First-principles data

When SnTe (Fm-3m) is measured, the electronic permittivity is 45. HSE gives rock-salt tin(II) telluride (geometry: r2SCAN) (remark: on the structure from r²SCAN) a high-frequency dielectric constant of 42.6.
Measurements on ZnGeP2 (I-42d) find a formation enthalpy of -96.7 kJ/mol. r²SCAN+D3 gives chalcopyrite-type zinc germanium phosphide a formation energy from the elements of -0.3 eV per atom.
In experiments on HoB2 (P6/mmm), the volume is 11.85 Å³/atom (diffraction). GGA-PBEsol gives holmium diboride (P6/mmm) a V/N of 12 Å^3/atom.
Experimentally, MnSiO3 (P-1) has a formation enthalpy of -2.613 eV/atom (291 K, crystalline). GGA-PBE gives manganese metasilicate (P2$_{1}$/c) a formation energy from the elements of -2.2 eV per atom.